DFT results

We ran LDA on AsHfNi4P (Cmmm) and found that its theoretical band-gap energy is 0.00 eV.

We ran rSCAN on ordered Sc0.8In0.2N (I4/m) and found that its theoretical band-gap energy is 1.33 eV.

When a two-dimensional crystal of 3R-S2W (R3m) (1-layer-thick film) is calculated with SCAN, the theoretical band-gap energy is 1.93 eV. Measurements on S2W (R3m) find a band gap of 2.38 eV (nanostructure, 1 layer, 295 K, scanning tunnelling spectroscopy).

When AsLi3 (11-20) (P6/mmm) (9.0 Å thick) is calculated with GGA-PBEsol, the theoretical band-gap energy is 1.10 eV.

We ran HSEsol on ordered Sc0.5Al0.5N (P4/mmm) and found that its theoretical band-gap energy is 1.78 eV.

When NbO4V (I41md) is calculated with LAK, the theoretical band-gap energy is 0.44 eV.

We ran HSE on a two-dimensional crystal of InTe (P63/mmc) (3-layer slab) and found that its theoretical band-gap energy is 1.23 eV. Experimentally, InTe (P63/mmc) has a band gap of 2.1 eV (film, 1 layer, scanning tunnelling spectroscopy).

When HfZrC2 (P-6m2) is calculated with LDA, the theoretical band-gap energy is 0.00 eV.

We ran LDA on anti-CdI2-type CTa2 and found that its theoretical band-gap energy is 0.00 eV. Measurements on CTa2 (P-3m1) find a band gap of 0 eV (a metal, no gap).

We ran GGA-PBEsol on rock salt PbSe and found that its theoretical band-gap energy is 0.18 eV. In experiments on it, the band gap is 0.18 eV (rocksalt, 82 K, optical absorption).

When HfO4Si (110) (F-43m) (8.7 Å thick) is calculated with GGA-PBEsol, the theoretical band-gap energy is 0.78 eV. As measured, bulk HfO4Si (amorphous) has a band gap of 6.0 eV.

When Al2GaNP2 (I-4m2) is calculated with r²SCAN+D3(BJ), the theoretical band-gap energy is 0.79 eV.

When 4H-CSi (10-10) (P63mc) (H-terminated 5.3 Å slab) is calculated with GGA-PBE, the theoretical band-gap energy is 3.47 eV. In experiments on bulk CSi (4-layer polytype, P63mc), the band gap is 3.27 eV (optical).

We ran HSE06@PBE on a two-dimensional crystal of GeP (C2/m) (2-layer slab) and found that its theoretical band-gap energy is 1.22 eV. As measured, bulk GeP (C2/m) has a band gap of 0.9 eV.

We ran GGA-PBE on ordered Sn0.25Si0.75C (11-20) (R3m) (6.4 Å thick) and found that its theoretical band-gap energy is 0.51 eV.

When a sheet of SnGeSe2 (Pmc21) (2 layers) is calculated with LDA, the theoretical band-gap energy is 0.66 eV.